1. CaGeP2O8 (C2/m), on the lattice of SrGeP2O8: B1WC calculated E_g^dir 6.032 eV
2. monoclinic AgCNS, at a pressure of 16 GPa: hybrid DFT (HSE06) calculated E_g^dir 2.953 eV
3. rhombohedral Y₂In₂AlN₅ (R3̄m): evGW0@r2SCAN calculated E_g^dir 2.471 eV
4. tetragonal AlBN₂ (P4̄m2), biaxially strained by +1.5% in the (110) plane, cell otherwise fixed: DD-r2SCANH calculated E_g^dir 5.146 eV
5. tetragonal CdPb₄Te₅ (I4/mmm): hybrid DFT (HSE06) calculated E_g^dir 1.329 eV, hole effective mass (harmonic mean over directions) 0.161 m₀
6. monoclinic SrCa₅O₆ (C2/m), -1% equibiaxial strain in (001): DFT (PBEsol) calculated E_g^dir 3.674 eV
7. orthorhombic P₂S₃ (Pnma): evGW@r2SCAN calculated E_g^dir 1.571 eV
8. tetragonal HfTiN₂O (I4mm): hybrid DFT (HSE06) calculated E_g^dir 2.551 eV
9. monoclinic Li₃TaO₄ (C2/m), -1% equibiaxial strain in (001): DFT (r2SCAN) calculated E_g^dir 3.134 eV; vs experiment: unstrained Li3TaO4 (alloy, Fm-3m): smallest direct gap 4.95 eV (diffuse reflectance)
10. tetragonal Ag₂CuTaTe₄ (P4̄2m), at a pressure of 6 GPa: vdW-DF2 calculated E_g^dir 1.339 eV
11. monoclinic La₄TeSe₃At₄ (Cm): r2SCAN+D4 calculated E_g^dir 2.503 eV
12. Sr2AsBr (R-3m), +2.4% biaxial strain in the (0001) plane: PBE0 calculated E_g^dir 2.715 eV
13. trigonal Al₂WO₆ (P3̄1m), at a pressure of 5 GPa: DFT (LDA) calculated E_g^dir 2.869 eV
14. tetragonal Cu₂ZnSnSe₄ (I4̄2m): HISS calculated E_g^dir 1.220 eV; vs experiment: Cu2ZnSnSe4 (I-4): band gap 1.0 eV
15. NaLi2P (R3m): M11 calculated E_g^dir 5.073 eV
16. orthorhombic In₂TeS (Pmn2₁): hybrid DFT (HSE06) calculated E_g^dir 1.714 eV